brannerite-type CuV2O6 (space group C2/m) | PBE+D2 (remark: not the ground state) | net spin moment 0.0 μB/atom
anti-CdCl2-type Cs2O, -2.25% biaxial strain in the (0001) plane | PBEsol | electron effective mass 0.36 m0
Ca2NCl (space group R-3m), -3% uniaxial strain along [0001] | PBEsol | average strain perpendicular to the loading direction 0.595 %
21R-SiC (space group R3m), +3.6% biaxial strain in the (0001) plane, other dimensions held | PET-OMat-S (machine-learned potential) | strain energy Es 44.41 meV/atom | average in-plane stress (σxx + σyy)/2 (tensile > 0) 17.32 GPa
CsCl-type RuAl | PBE | density of states N(E) averaged over approximately EF ± 0.2 eV 0.812 states/eV per atom | average vF 5.462 10⁵ m/s
ordered Hf0.5Zr0.5Se2 (space group I-4m2), +1.5% biaxial strain in the (001) plane | PBEsol | atomic volume 26 A^3/atom
Y2In3N5 (space group R-3m) | PET-OMat-S+D3(BJ) (machine-learned potential) (remark: without LO-TO splitting) | top zone-centre optical mode 565 cm-1
ordered Hg0.5Zn0.5Se (space group P3m1), +0.8% biaxial strain in the (10-10) plane | Stillinger-Weber (force field) | atomic volume 26 A^3/atom
Ni2AsBr (space group P-4m2) | PET-OMat-S (machine-learned potential) | ΔHf 0.0 eV/atom
Cu2IrAg (space group C2/m) | SevenNet-l3i5 (machine-learned potential) | bulk modulus 157 GPa
Rb2NaInF6 (space group Fm-3m) | PBEsol | atomic volume 16 A^3/atom
KHF2 (space group I4/mcm) | PBE | electron effective mass 0.57 m0
GaPNSb (space group P3m1) | SevenNet-0 (machine-learned potential) (remark: doubtful: it relaxed to a cell whose proportions differ from the given one's by over 8%) | C44 6.31 GPa | ν (Hill average) 0.380 | longitudinal sound speed in the polycrystalline material 3.385 km/s | polycrystalline transverse sound velocity 1.492 km/s | θD^el 185.4 K
In2AlAsSb2 (space group P3m1), -1.6% biaxial strain in the (0001) plane | PBE | atomic volume 31 A^3/atom
BaPbNb2O6 (space group Fm-3m) | MACE-MPA-0 (machine-learned potential) | atomic volume 14 A^3/atom
rock-salt PbTe (space group Fm-3m), at 1 GPa | r2SCAN | atomic volume 34 A^3/atom [observed: PbTe (Fm-3m) at ambient pressure: volume 29.18 Å³/atom (diffraction)]
MgSnN2 (space group R3m) | PBE | ΔHf -0.2 eV/atom
LiNbO3-type MgSiO3, -1.2% biaxial strain in the (0001) plane | PBE | lowest q = 0 optical phonon frequency ν_opt (minus sign if imaginary) 280.9 cm-1 | mean high-frequency relative permittivity 3.331 | isotropically averaged refractive index n(λ → ∞) 1.825 | birefringence Δn (ne − no) 0.019 [observed: unstrained MgSiO3 (Pbca): electronic permittivity 2.69 (along b, 60 K, polarised infrared reflectance); unstrained MgSiO3 (enstatite): refractive index 1.65 (approximate average index); unstrained MgSiO3 (enstatite, Pbca): size of the birefringence 0.009 (single crystal, at 589 nm, natural mineral, gamma minus alpha)]
ZnCdAl (space group P4mm), -1% uniaxial strain along [110] | PET-OMat-S (machine-learned potential) | atomic volume 19 A^3/atom
NiSi (space group Pmmn) | PBEsol | atomic volume 11 A^3/atom [observed: NiSi (Pnma): volume 12.15 Å³/atom (diffraction)]
TaCr5N6 (space group Cm), no spin | PBE | unit cell dimension a 7.087 Å | lattice parameter b 2.743 Å | c lattice constant 10.91 Å | calculated density 8.420 g/cm³ | mean nearest-neighbour distance 2.011 Å
Nb5N6 (space group P63/mcm) | PBEsol | atomic volume 11 A^3/atom [observed: volume 11.02 Å³/atom (diffraction)]
Nb5MoC3N3 (space group P3m1), +1.5% biaxial strain in the (0001) plane | SevenNet-l3i5 (machine-learned potential) | strain energy Es 6.663 meV/atom | average in-plane stress (σxx + σyy)/2 (tensile > 0) 6.518 GPa
Cd3S2Se (space group P3m1) | PET-OMat-S (machine-learned potential) | ΔHf -0.6 eV/atom